Calculated properties

Within hybrid DFT (HSE06), Pt₄Al₃In₃ (Cm, no. 8) is found to have an average volume per atom of 17.9 Å^3/atom.

Within r²SCAN+D3(BJ)-ATM, NbSe₂Cl₂ (P1̄, no. 2) is found to have an average volume per atom of 24.0 Å^3/atom. Experiment gives it a volume of 23.68 Å³/atom (diffraction).

TaNi4Ga (C2/m) was studied in DFT (PBEsol), where its average volume per atom equals 12.0 Å^3/atom.

Within r²SCAN+rVV10, Ta2Co (I4/mcm) is found to have an average volume per atom of 15.2 Å^3/atom. Experimentally, it has a volume of 15.49 Å³/atom (diffraction).